DFT results

ordered Hf$_{0.5}$Ti$_{0.5}$H$_2$ (P4/mmm, #123) by PET-OMAD-S (machine-learned potential) (remark: doubtful: it relaxed to a cell whose proportions differ from the given one's by over 8%) => isotropic shear modulus μ (Hill approximation) 17.60 GPa, polycrystalline Young's modulus (Hill) 50.71 GPa, maximum zone-centre vibrational frequency of the computational cell 1505 1/cm, mixing energy relative to TiH$_2$ and HfH$_2$ in the I4/mmm structure 3.761 meV atom⁻¹, Poisson's ratio ν$_H$ in the Hill approximation 0.441, polycrystalline P-wave velocity 4.505 km s⁻¹
rock-salt PbTe (Fm-3m) by GFN1-xTB (tight binding) => isotropic shear modulus μ (Hill approximation) 49.96 GPa, polycrystalline Young's modulus (Hill) 128.1 GPa, C11 321.9 GPa, C12 -14.20 GPa, C44 15.04 GPa, Poisson's ratio ν$_H$ in the Hill approximation 0.282; vs experiment: shear modulus 23.1 GPa, Young's modulus 54.1 GPa (300 K, ultrasonic pulse-echo), C11 125.8 GPa (10 K, measured by Houston et al.), C12 4.38 GPa (10 K, measured by Houston et al.), C44 13 GPa (302 K, ultrasonic pulse-echo), Poisson's ratio 0.26